scheelite-type CaMoO4 (space group I41/a), +1.5% uniaxial strain along [110] by HSE (remark: without LO-TO splitting) → highest phonon wavenumber at q = 0 (without LO–TO splitting) 925 cm^-1; vs measured: unstrained CaMoO4 (scheelite, I41/a): highest zone-centre phonon = 880 cm⁻¹ (powder, Raman)
Ta-Au compound TaAu5 (space group C2/m) by HSE → min. optical phonon freq. at Γ (imag. as negative) 57.47 cm^-1
Sb2Ga2PAs3 (space group Pmm2) by r²SCAN (remark: without LO-TO splitting) → highest phonon wavenumber at q = 0 (without LO–TO splitting) 297 cm^-1
HgPbS2 (mercury lead sulfide) (space group Cm) by r²SCAN+rVV10 → m_h* (harmonic average over directions) 0.747 m_e
SrNiSnGe2 (strontium nickel tin germanide) (space group I4mm) by r²SCAN → E_f -0.42 eV atom⁻¹
RbLiTeCl6 (space group P312) by PET-MAD-S 1.6 (machine-learned potential) (remark: without LO-TO splitting) → highest phonon wavenumber at q = 0 (without LO–TO splitting) 304 cm^-1
BaPdTe2 (space group I-4m2) by WC (remark: without LO-TO splitting) → highest phonon wavenumber at q = 0 (without LO–TO splitting) 186 cm^-1
In4Se3S (space group Cm) by PET-OMAD-S+D3(BJ) (machine-learned potential) → cell volume per atom 26.7 Å3/atom
MgBe2Se3 (magnesium beryllium selenide) (space group Cc) by RS-DDH → theoretical minimum direct band gap 4.111 eV
PNO2F6 (space group C2/m), under an applied pressure of 3 GPa by SevenNet-l3i5+D3(BJ) (machine-learned potential) → min. optical phonon freq. at Γ (imag. as negative) 22.28 cm^-1
SrBi2O4 (strontium bismuth oxide) (space group C2/m) by rVV10 → theoretical minimum direct band gap 2.436 eV
LaFeF6 (space group Fm-3m) by CAM-B3LYP → min. optical phonon freq. at Γ (imag. as negative) 21.64 cm^-1
VSiC2 (space group R3m), in the MoSiC2 lattice by r²SCAN-L → density of states N(E) averaged over approximately E_F ± 0.2 eV 0.582 states/eV per atom, mean carrier speed at the Fermi energy 2.205 10⁵ m/s
BAlIn2N3P (space group Amm2) by AM05 (remark: doubtful: the gap is so narrow that the bands may be inverted) → conduction-band effective mass 0.12 m_e
Ba2CrNbSO5 (space group I4mm) by PBEsol+DMFT (remark: not the ground state) → theoretical band gap 1.68 eV
CsRbBi2S4 (cesium rubidium bismuth sulfide) (space group C2) by HSE → min. optical phonon freq. at Γ (imag. as negative) 35.14 cm^-1
Mo-Ni-Cu compound MoNiCu (space group I4mm) by DFT-LDA → E_f 0.07 eV atom⁻¹
BaO2 (barium oxide) (space group Immm) by DFT-LDA (remark: without LO-TO splitting) → highest phonon wavenumber at q = 0 (without LO–TO splitting) 907 cm^-1; vs measured: BaO2 (I4/mmm): highest zone-centre phonon = 843 cm⁻¹ (powder, Raman)
Sr-Ca-Au-Ga compound SrCaAu2Ga2 (space group P-3m1) by GGA-PBEsol (remark: without LO-TO splitting) → highest phonon wavenumber at q = 0 (without LO–TO splitting) 208 cm^-1
MgSeO4 (space group I-4) by SevenNet-0 (machine-learned potential) → cell volume per atom 19.6 Å3/atom
BaMgAuAg (space group R3m) by LAK → E_f -0.46 eV atom⁻¹
Mo-Cu-Al compound MoCuAl (space group Imma) by BEEF-vdW → density of states N(E) averaged over approximately E_F ± 0.2 eV 0.486 states/eV per atom
In3AlSb2As2 (space group C2) by GGA-PBEsol → modulus of rigidity (Hill average) 25.24 GPa, Hill-averaged Young's modulus 65.03 GPa, Voigt-Reuss-Hill Poisson ratio ν_VRH 0.288, calculated Vickers hardness (empirical relation) 3.811 GPa, longitudinal wave velocity of the polycrystalline aggregate 3.987 km s⁻¹, transverse elastic wave velocity in the polycrystal 2.174 km s⁻¹
GaAl3N4 (gallium aluminum nitride) (space group P-43m), under an applied pressure of 5 GPa by GGA-PBEsol (remark: without LO-TO splitting) → highest phonon wavenumber at q = 0 (without LO–TO splitting) 723 cm^-1